Computed values

[r2SCAN meta-GGA] CdSnTeO6 (space group P312, no. 149): lowest zone-center optical phonon frequency (negative if imaginary) = 111.9 cm⁻¹
[WC] CaAgAs (space group F-43m): atomic volume = 23 Å^3/atom [experiment: CaAgAs (P-62m): volume = 21.32 Å³/atom (diffraction)]
[r2SCAN meta-GGA] Cs2Ac2SeS3 (space group Pm, no. 6), uniaxial strain ∥ [100]: +1.6%, transverse dimensions constant (remark: without LO-TO splitting): top zone-centre optical mode = 228 cm⁻¹
[N12] Ba2H2Br3Cl (space group Pm, no. 6): heat of formation = -1.7 eV/atom
[GGA-PBEsol] Pb2SnS3 (space group Immm, no. 71), +1.5% isotropic strain within the (010) plane: ΔE vs. the undeformed cell = 5.370 meV per atom, average in-plane normal stress (+ tensile, − compressive) = 2.204 GPa
[DFT-LDA] PtPdNi2 (space group Cmmm, no. 65): net spin moment = 0.5 Bohr magnetons per atom
[r2SCAN meta-GGA] Zn2Hg4Se3S3 (space group P1, no. 1): CBM effective mass = 0.05 m_0
[GGA-PBEsol] Hg2CdSeTe2 (space group Cm, no. 8): atomic volume = 32 Å^3/atom
[vdW-DF2] TiTaCSi (space group Pmm2, no. 25), using the TiVCSi cell parameters: computed Eg = 0.0 eV
[PET-OMat-S (machine-learned potential)] Mg2Be3STe4 (space group R3m, no. 160): heat of formation = -0.5 eV/atom
[optB88-vdW] InSn (space group P4/mmm), at 4 GPa: density of states within about 0.2 eV of the Fermi energy = 0.516 states/eV per atom, average vF = 11.23 10⁵ m/s
[GGA-PBEsol] LaYCo2 (space group Amm2, no. 38): density of states within about 0.4 eV of the Fermi energy = 0.767 states/eV per atom, spin polarization near the Fermi level = -7.28 %, maximum zone-centre phonon frequency ω_max of the modelled cell = 291.1 cm⁻¹, largest local spin magnetic moment μ_spin = 0.709 μ_B, ΔH_mix relative to LaCo (P63/mmc) and YCo (P63/mmc) = 17.20 meV per atom
[HSE06 hybrid DFT] Pb2Si2CGe3 (space group Cm, no. 8): atomic volume = 23 Å^3/atom
[HSE06 hybrid DFT] Ag2ZnSiSe3S (space group P1, no. 1): CBM effective mass = 0.17 m_0
[GGA-PBEsol] HgSc4As4Se (space group R3m), +3% uniaxial strain along [11-20]: ΔE vs. the undeformed cell = 1.041 meV per atom, uniaxial stress σ (positive in tension) = 0.308 GPa
[r2SCAN meta-GGA] Mg2YIr2 (space group I4/mmm, no. 139): computed Eg = 0.0 eV
[LAK] La2W4Pb2SiGeC2 (space group I4mm, no. 107) (remark: doubtful: it includes the strain energy of another functional's geometry): ΔH_mix relative to La2W4SiGe3C2 (I4mm) and La2W4Pb3SiC2 (I4mm) = -40.89 meV per atom
[DFT-LDA] Hg3Pb2Se5 (space group R3m, no. 160) (remark: doubtful: it includes the strain energy of another functional's geometry): heat of formation = -0.2 eV/atom
[GGA-PBEsol] In3GaAlP5 (space group Cm, no. 8): hole effective mass (harmonic mean over directions) = 0.198 m_0, polycrystalline shear modulus in the Voigt-Reuss-Hill approximation = 37.89 GPa, VRH Young's modulus = 97.04 GPa, maximum zone-centre phonon frequency ω_max of the modelled cell = 419.2 cm⁻¹, ΔH_mix relative to Ga4AlP5 (Imm2) and In4AlP5 (Imm2) = 6.626 meV per atom, Poisson's ratio (Hill) = 0.281
[HSE06 hybrid DFT] CuAg2C3N3S3 (space group Cm, no. 8): density = 2.914 g/cm3, mean NN distance = 1.525 Å, a-axis length = 7.260 Å, b = 12.56 Å, lattice constant c = 6.115 Å, conventional unit cell angle β = 112.0 deg
[r2SCAN meta-GGA] VRuIrGa (space group F-43m, no. 216): a-axis length = 6.013 Å, density = 12.64 g/cm3, mean NN distance = 2.604 Å, smallest first-neighbour distance of vanadium = 2.604 Å, maximum first-shell bond length around vanadium = 2.604 Å
[PET-OMAD-S (machine-learned potential)] HfTi2C (space group Cmmm): atomic volume = 15 Å^3/atom
[MACE-MPA-0 (machine-learned potential)] IrPdIn (space group C2/m, no. 12) (remark: without LO-TO splitting): top zone-centre optical mode = 173 cm⁻¹
[GGA-PBEsol] InGa2P2Sb (space group Imm2, no. 44), under uniaxial strain of -1.5% in the [010] direction (remark: without LO-TO splitting): top zone-centre optical mode = 333 cm⁻¹
[PET-OMat-S (machine-learned potential)] Sc2ZrAuCu2Al3 (space group Amm2, no. 38) (remark: without LO-TO splitting): top zone-centre optical mode = 320 cm⁻¹
[r2SCAN+SOC] Cu5AgSi (space group P4/mmm, no. 123): atomic volume = 13 Å^3/atom
[DFT-LDA] Hf3Se2 (space group I4/mmm): density of states within about 0.2 eV of the Fermi energy = 0.336 states/eV per atom, polycrystalline shear modulus in the Voigt-Reuss-Hill approximation = 56.56 GPa, VRH Young's modulus = 137.7 GPa, elastic constant C11 = 210.1 GPa, elastic constant C12 = 112.9 GPa, elastic constant C13 = 41.71 GPa
[HSE06 hybrid DFT] Ga3Al2Bi3Sb2 (space group C2): heat of formation = -0.1 eV/atom
[r2SCAN meta-GGA] SrNi2As2 (space group I4/mmm, no. 139), -1.5% isotropic strain within the (100) plane: lowest zone-center optical phonon frequency (negative if imaginary) = -28.67 cm⁻¹
[GGA-PBEsol] Mn6AlGaN2 (space group Fm-3m, no. 225): elastic constant C44 = 133.3 GPa, largest local spin magnetic moment μ_spin = 0.899 μ_B, Poisson's ratio (Hill) = 0.251, polycrystalline longitudinal elastic wave velocity vl = 8.001 km s⁻¹, transverse wave speed cT in a polycrystalline solid = 4.611 km s⁻¹, elastic-constant Debye temperature TD = 700.3 K
[GGA-PBEsol] MoCu3 (space group Pmmn, no. 59): lowest zone-center optical phonon frequency (negative if imaginary) = 102.3 cm⁻¹
[optB88-vdW] Hf2ZrS2Se4 (space group C2/m, no. 12) (remark: doubtful: it includes the strain energy of another functional's geometry): heat of formation = -1.5 eV/atom